Calculated properties

r2SCAN+D3(BJ) gives HfZrSe2Te2 [C2/m] (-2.4% equibiaxial strain in (100)) (remark: without LO-TO splitting) a highest-frequency Γ mode without LO–TO splitting of 241 cm⁻¹.
PET-OMAD-S (machine-learned potential) predicts that TiPdPt [P6_3/mmc] has a ΔHf of -0.80 eV atom⁻¹.
DFT (r2SCAN) gives Mo2Cr3Fe [R-3m] (ε_[11-20] = -3%, uniaxial) an average transverse strain of 1.053 %.
DFT (LDA) gives Mo2SSe2Te [Pm] (+1% biaxial strain in the (001) plane) an energy difference ΔE with respect to the unstrained lattice of 2.545 meV atom⁻¹ and an average of the two in-plane principal stresses (tension taken as positive) of 2.127 GPa.
DFT (r2SCAN) gives SrRu2GeAs [I4mm] (+1% biaxial strain in the (001) plane) an a-axis length of 4.295 angstrom, a unit-cell edge length c of 10.52 angstrom, a density ρ of 7.484 g/cc, an average nearest-neighbor distance of 2.620 angstrom, a d_min(As–first shell) of 2.428 angstrom and a d_max from As to its first coordination shell of 2.428 angstrom.
DFT-PBEsol gives Ti4Cr [I4/m] (-1.5% equibiaxial strain in (001)) an average DOS within approximately ±0.2 eV of the Fermi level of 1.413 states/eV per atom, an energy difference ΔE with respect to the unstrained lattice of 4.800 meV atom⁻¹ and an average of the two in-plane principal stresses (tension taken as positive) of -3.347 GPa.
PET-MAD-S 1.6 (machine-learned potential) gives CaMgZnAl [F-43m] (P = 6 GPa) an atomic volume of 18.9 Å^3/atom.
r2SCAN+SOC gives NbMnFeSn [F-43m] (remark: doubtful: the gap is so narrow that the bands may be inverted) a hole eff. mass (directional harmonic avg.) of 0.564 m₀.
DFT (LDA) gives Co4Ni [Immm] ((100) plane strained biaxially by +2.4%, remaining dimensions unchanged) a net magnetization of 1.42 μB/atom.
DFT (r2SCAN) gives V3Mo [Fm-3m] a bulk resistivity at room temperature of 17.6 μΩ-cm.
optB88-vdW predicts that As4Se3SCl4 [Cm] (remark: doubtful: it includes the strain energy of another functional's geometry) has a formation energy referenced to the P21/m phases of AsSCl and AsSeCl of 8.936 meV atom⁻¹.
BEEF-vdW gives Sr2CaPbTe4 [P2/m] (remark: without LO-TO splitting) a highest-frequency Γ mode without LO–TO splitting of 168 cm⁻¹.
SevenNet-0 (machine-learned potential) gives ScNi2Ge2 [I4/mmm] (remark: without LO-TO splitting) a highest-frequency Γ mode without LO–TO splitting of 262 cm⁻¹.
MACE-MPA-0 (machine-learned potential) predicts that MgLaNO [P4/mmm] has a G_VRH of 58.62 GPa, a Young's modulus (Voigt–Reuss–Hill average) of 147.1 GPa, a c11 of 181.9 GPa, a c12 of 56.41 GPa, a c13 of 57.13 GPa and a c33 of 193.9 GPa.
MACE-MPA-0 (machine-learned potential) gives CuAlGaO4 [Imma] a compression modulus of 161 GPa.
DFT (r2SCAN) predicts that Sc3Se2S [Immm] (ε_[001] = +2%, uniaxial) has an a-axis length of 3.767 angstrom, a b of 5.329 angstrom, a unit-cell edge length c of 11.77 angstrom, a density ρ of 4.569 g/cc, an average nearest-neighbor distance of 2.607 angstrom and a d_min(Se–first shell) of 2.683 angstrom.
EAM (force field) gives Ti3Mo2 [R-3m] a compression modulus of 145 GPa.
AM05 predicts that ZrTiFeAl3 [R3m] has an average DOS within approximately ±0.4 eV of the Fermi level of 1.032 states/eV per atom, a degree of spin polarisation around EF of -8.43 % and a largest atomic spin magnetic moment of 1.512 μB.
revTPSS gives AuGaTe2 [P3m1] an average DOS within approximately ±0.2 eV of the Fermi level of 0.624 states/eV per atom.
MACE-MPA-0 (machine-learned potential) predicts that Mg2WRh3 [P4/mmm] has a G_VRH of 76.00 GPa, a Young's modulus (Voigt–Reuss–Hill average) of 193.2 GPa, a c11 of 296.5 GPa, a c12 of 82.77 GPa, a c13 of 104.2 GPa and a c33 of 150.3 GPa.
DFT-PBEsol predicts that BaAg2SnS4 [I222] (ε_[010] = -2.4%, uniaxial) has an atomic volume of 24.0 Å^3/atom. Experiment gives unstrained BaAg2SnS4 (I222) a volume of 24.78 Å³/atom (diffraction).
PBEsol+DMFT predicts that TiCrRu5Ir [Amm2] has a long-time d-shell moment in the paramagnet (maximum over sites) of 0.303 μB, a largest instantaneous d-shell magnetic moment of 2.087 μB and an effective mass enhancement of 1.215.
DFT (LDA) gives SnPt3S4Se2Te2 [Cm] an average DOS within approximately ±0.4 eV of the Fermi level of 0.174 states/eV per atom.
hybrid DFT (HSE06) predicts that MgSnSi2Sb4 [I-4] has an average DOS within approximately ±0.2 eV of the Fermi level of 0.165 states/eV per atom.